Q: What does PBEsol give for KRbCd2F6 (Fm-3m)?
A: The atomic volume is 17.1 Å^3/atom.

Q: What does GFN1-xTB (tight binding) give for Co3NiSi4 (P2_1) (+3% biaxial strain in the (100) plane)?
A: The atomic volume is 12.4 Å^3/atom.

Q: What does rev-vdW-DF2 give for Ag3As (Pmm2) (+2% biaxial strain in the (001) plane)?
A: The atomic volume is 18.4 Å^3/atom.

Q: What does PBE give for RuTl2 (I4_1/amd)?
A: The atomic volume is 25.4 Å^3/atom.

Task: estimate the PBE result for Al6NP3Sb2 (P3m1) (at 1.5 GPa).
Answer: atomic volume 21.4 Å^3/atom

Q: What does MACE-MPA-0 (machine-learned potential) give for Mg3SiTe (Pmmm)?
A: The atomic volume is 27.0 Å^3/atom.

Task: estimate the PBEsol result for B4N3As (Pmm2) (+0.5% biaxial strain in the (100) plane).
Answer: atomic volume 7.6 Å^3/atom

Q: What does PET-MAD-S 1.6 (machine-learned potential) give for LuS (F-43m)?
A: The atomic volume is 25.6 Å^3/atom.
In experiments on LuS (Fm-3m), the volume is 19.12 Å³/atom (diffraction).

Task: estimate the PBEsol result for In2PAs (Cm) (+1.6% biaxial strain in the (001) plane).
Answer: atomic volume 27.4 Å^3/atom

Task: estimate the MACE-MPA-0 (machine-learned potential) result for LiAg2 (P-62m) (-1.2% uniaxial strain along [1-100]).
Answer: atomic volume 16.8 Å^3/atom

Q: What does r²SCAN+rVV10 give for TiMoCo2Si2 (Pmn2_1)?
A: The atomic volume is 12.4 Å^3/atom.

Task: estimate the LDA result for MnSbSe2I (C2/m) (spins alternating (001) planes).
Answer: atomic volume 24.5 Å^3/atom
In the lab, MnSbSe2I (C2/m) shows a volume of 27.15 Å³/atom (153 K, diffraction).